At the GFN1-xTB (tight binding) level, Co4GeSi3 in P21, no. 4 shows a mean atomic volume of 12.7 Å³ per atom. At the PET-MAD-S 1.6+D3(BJ) (machine-learned potential) level, Cd7S5Se2 in R3m, no. 160 shows an elastic constant C44 of 12.36 GPa. At the PBEsol level, HfGeSi4O12 in C2, no. 5 shows an average nearest-neighbor distance at the 4-coordinate Hf site of 1.929 Å. At the RPBE level, Al2Co4NbTi in Pmm2, no. 25 shows a mean density of states in a window of roughly ±0.2 eV centred on EF of 0.931 states/eV per atom. According to MACE-MPA-0 (machine-learned potential), an atomically thin sheet of CrOBr (using the CrOCl cell parameters) (remark: without LO-TO splitting) has a top zone-centre optical mode of 474 cm⁻¹. At the PBE level, tetragonal TiPbO3 in P4mm, no. 99 (ε = +1.5% along [110], all other strain components zero) shows an average nearest-neighbour interatomic distance of 1.996 Å, a shortest Ti–neighbor distance in the first coordination shell of 1.742 Å and a longest Ti bond length in the first coordination shell of 1.742 Å. At the GW (G0W0@PBE) level, HfGeSi2O8 in C2/m, no. 12 shows a calculated energy gap of 5.43 eV. According to LDA, ZnMgO2 in P3m1, no. 156 ((11-20)-plane biaxial strain: +3%) has a mean atomic volume of 11.8 Å³ per atom. At the MACE-MPA-0 (machine-learned potential) level, InTe in Fm-3m, no. 225 (pressure: 4 GPa) shows a mean atomic volume of 28.5 Å³ per atom. As measured, InTe (Fm-3m) at ambient pressure has a volume of 29.22 Å³/atom (diffraction). At the r²SCANh level, HgCd4Te5 in R3m, no. 160 shows a calculated energy gap of 1.10 eV. When HgCd4Te5 (alloy, F-43m) is measured, the band gap is 1.05 eV (300 K, optical transmission). At the TPSS level, InAgLa2Sb4 in P-4m2, no. 115 (pressure: 6 GPa) shows a mean density of states in a window of roughly ±0.2 eV centred on EF of 0.468 states/eV per atom. At the HSE03 level, TiZrO4 in C2/m, no. 12 ((010) biaxial strain, ε∥ = +1.5%, ε⊥ = 0) shows a calculated energy gap of 4.73 eV. In experiments on unstrained TiZrO4 (alloy, Pbcn), the band gap is 3.65 eV (diffuse reflectance at room temperature).